Computed values

Within DFT-r2SCAN, Ge substituting for P (next to 4 In) in In2GaP3 [P3m1] (16.7% Ge) is found to have a lattice constant a of 4.053 Å, a lattice constant c of 10.24 Å, a mean distance from the doped site to its 4 nearest neighbours of 2.656 Å and a change in volume per atom of 1.733 %.
FeCoNi [P3m1] was studied in DFT-PBEsol, where its lattice constant a equals 2.456 Å and its lattice constant c equals 6.094 Å.
monoclinic Sn2GeSiO8 [C2] was studied in DFT-r2SCAN, where its lattice constant a equals 6.711 Å, its lattice constant b equals 10.74 Å and its lattice constant c equals 4.746 Å.
Within DFT-PBEsol, a Ga substitutional on Sn (Ga(Sn)) (site 1 of 3) in orthorhombic WSn3O8 [Pmmm] (x_Ga = 16.7%) is found to have a lattice constant a of 3.143 Å, a lattice constant b of 6.681 Å, a lattice constant c of 6.740 Å, a mean distance from the doped site to its 6 nearest neighbours of 2.015 Å and a change in volume per atom of -3.691 %.
Within DFT-r2SCAN, a vanadium substitutional on Ti in C54 TiSi2 [Fddd] (x_V = 8.33%) is found to have a lattice constant a of 4.767 Å, a lattice constant b of 8.205 Å, a lattice constant c of 8.500 Å, a mean distance from the doped site to its 10 nearest neighbours of 2.635 Å and a change in volume per atom of -0.999 %.
Within rev-vdW-DF2, Br substituting for Se in WMoSeTe3 [P3m1] (1 in 4) is found to have a lattice constant a of 3.487 Å, a lattice constant c of 13.84 Å, a mean distance from the doped site to its 3 nearest neighbours of 2.658 Å and a change in volume per atom of 0.777 %.
Within DFT-PBE, trigonal CdHgTe2 [P3m1] is found to have a lattice constant a of 4.679 Å and a lattice constant c of 7.670 Å.
trigonal TaSi2 [P3212] was studied in DFT-r2SCAN, where its lattice constant a equals 4.781 Å and its lattice constant c equals 6.560 Å.
Au substituting for Mg in MgSiN2 [R-3m] (1 in 7) was studied in DFT-PBE, where its lattice constant a equals 2.864 Å, its lattice constant c equals 15.12 Å, its mean distance from the doped site to its 6 nearest neighbours equals 2.293 Å and its change in volume per atom equals 4.015 %.
orthorhombic WC [Immm] (with -1.5% equibiaxial strain applied parallel to (110)) was studied in DFT-PBEsol, where its lattice constant a equals 3.026 Å, its lattice constant b equals 3.115 Å and its lattice constant c equals 4.280 Å.
Within DFT-r2SCAN, tetragonal Ge2SiN4 [I-42d] is found to have a lattice constant a of 6.728 Å and a lattice constant c of 6.609 Å.
Within DFT-r2SCAN, rhombohedral MgZnO2 [R-3m] is found to have a lattice constant a of 2.997 Å, a lattice constant c of 29.33 Å, a density of 5.313 g/cm³, a mean distance to the nearest neighbour of 2.111 Å and a shortest distance between two atoms of 2.097 Å.
alpha-Si3N4 was studied in DFT-PBEsol, where its lattice constant a equals 7.775 Å and its lattice constant c equals 5.636 Å. Experiment gives it a = 7.748, c = 5.617 Å (α, polycrystal, X-ray diffraction).
Within DFT-r2SCAN, a Cd substitutional on Sn (Cd(Sn)) in rhombohedral Ni4AuCuSn2 [R-3m] (substitution level 1/8) is found to have a lattice constant a of 4.249 Å, a lattice constant c of 21.01 Å, a mean distance from the doped site to its 14 nearest neighbours of 2.794 Å and a change in volume per atom of -0.150 %.
monoclinic Ge3Si3N8 [C2] was studied in DFT-PBEsol, where its lattice constant a equals 9.369 Å, its lattice constant b equals 6.641 Å and its lattice constant c equals 6.579 Å.
Within DFT-PBEsol, NaI [Fm-3m] is found to have a lattice constant a of 6.393 Å. Experiment gives it a = 6.47 Å.
Within DFT-PBEsol, rock-salt LiCl is found to have a lattice constant a of 5.063 Å, a density of 2.169 g/cm³, a mean distance to the nearest neighbour of 2.532 Å and a mean distance from Li to its 6 nearest neighbours of 2.532 Å. In experiments on it, a = 5.13 Å (rock-salt (B1), 298 K) and the density is 2.068 g/cm³ (single crystal, 295 K).
A N substitutional on O (N(O)) in tetragonal Cu2O [P42/nnm] ((001)-oriented, in-plane biaxial strain of +0.8%, 1 of 8 sites doped) was studied in DFT-PBEsol, where its lattice constant a equals 4.283 Å, its lattice constant c equals 4.124 Å, its mean distance from the doped site to its 4 nearest neighbours equals 1.794 Å and its change in volume per atom equals -0.431 %.
orthorhombic TaNb3P4 [Pmm2] (biaxially strained by -1.2% in the (010) plane (tetragonal {100})) was studied in DFT-PBEsol, where its lattice constant a equals 3.274 Å, its lattice constant b equals 3.355 Å and its lattice constant c equals 11.14 Å.
Al4PAs3 [Amm2] was studied in DFT-r2SCAN, where its lattice constant a equals 3.979 Å, its lattice constant b equals 7.958 Å and its lattice constant c equals 11.25 Å.
Within DFT-PBEsol, a Nb substitutional on Mo (Nb(Mo)) in trigonal MoP [P3m1] ((0001)-oriented, in-plane biaxial strain of +1.2%, 1 of 18 sites doped) is found to have a lattice constant a of 3.248 Å, a lattice constant c of 3.160 Å, a mean distance from the doped site to its 6 nearest neighbours of 2.476 Å and a change in volume per atom of 0.330 %.
Within DFT-PBE, rhombohedral NaCu4Sb2 [R-3m] is found to have a lattice constant a of 4.289 Å, a lattice constant c of 25.68 Å, a density of 6.340 g/cm³, a mean distance to the nearest neighbour of 2.681 Å and a shortest distance between two atoms of 2.558 Å. In experiments on it, a = 4.262, c = 25.413 Å (CaCu4P2 type).
monoclinic TaNO [C2/m] was studied in DFT-PBE, where its lattice constant a equals 13.16 Å, its lattice constant b equals 3.890 Å, its lattice constant c equals 6.755 Å, its density equals 8.506 g/cm³, its mean distance to the nearest neighbour equals 1.958 Å and its β of the conventional cell equals 107.6 °. In experiments on it, a = 12.931, b = 3.874, c = 6.698 Å (powder X-ray diffraction, on the paper's own axes).
rhombohedral TiSn3S8 [R-3m] was studied in DFT-PBEsol, where its lattice constant a equals 7.324 Å and its lattice constant c equals 17.22 Å.
Within DFT-PBE, a Si substitutional on P (Si(P)) (site 1 of 3) in monoclinic Ga4P3As [Cm] (x_Si = 8.33%) is found to have a lattice constant a of 13.08 Å, a lattice constant b of 3.943 Å, a lattice constant c of 6.807 Å, a mean distance from the doped site to its 4 nearest neighbours of 2.392 Å and a change in volume per atom of 0.436 %.
Within DFT-PBE, a Br substitutional on Te (Br(Te)) in cubic Ca3CTe [Pm-3m] (substitution level 1/7) is found to have a lattice constant a of 5.036 Å, a mean distance from the doped site to its 12 nearest neighbours of 3.624 Å and a change in volume per atom of 0.176 %.
Within DFT-PBEsol, a Cd substitutional on Zn (Cd(Zn)) in NaTl-type LiZn [Fd-3m] (substitution level 1/16) is found to have a lattice constant a of 6.100 Å, a mean distance from the doped site to its 8 nearest neighbours of 2.725 Å and a change in volume per atom of 1.920 %.
Within DFT-PBEsol, In substituting for Sn (next to 3 Ge and 1 Si) in Sn2Ge5Si [P3m1] (1 in 8) is found to have a lattice constant a of 4.133 Å, a lattice constant c of 13.65 Å, a mean distance from the doped site to its 4 nearest neighbours of 2.570 Å and a change in volume per atom of -0.238 %.
Within DFT-PBEsol, PbSnS2 [P-1] is found to have a lattice constant a of 4.115 Å, a lattice constant b of 7.121 Å and a lattice constant c of 7.137 Å.
A Ru substitutional on Ta (Ru(Ta)) in monoclinic TaNbO5 [Pm] (ε_biaxial = +2.4%, strain plane (001) in the ordered-cell basis, doping level 1/4) was studied in DFT-PBEsol, where its lattice constant a equals 3.930 Å, its lattice constant b equals 3.945 Å, its lattice constant c equals 6.656 Å, its mean distance from the doped site to its 6 nearest neighbours equals 1.954 Å and its change in volume per atom equals -0.815 %.
Within DFT-PBE, orthorhombic SnO2 [Cmmm] (with -2.4% equibiaxial strain applied parallel to (110)) is found to have a lattice constant a of 6.669 Å, a lattice constant b of 6.894 Å and a lattice constant c of 3.165 Å.
Within DFT-PBEsol, Se substituting for Cl (site 1 of 2) in Rb4HCl3 [P4/mmm] (1 in 12) is found to have a lattice constant a of 4.594 Å, a lattice constant c of 12.95 Å, a mean distance from the doped site to its 6 nearest neighbours of 3.286 Å and a change in volume per atom of 1.789 %.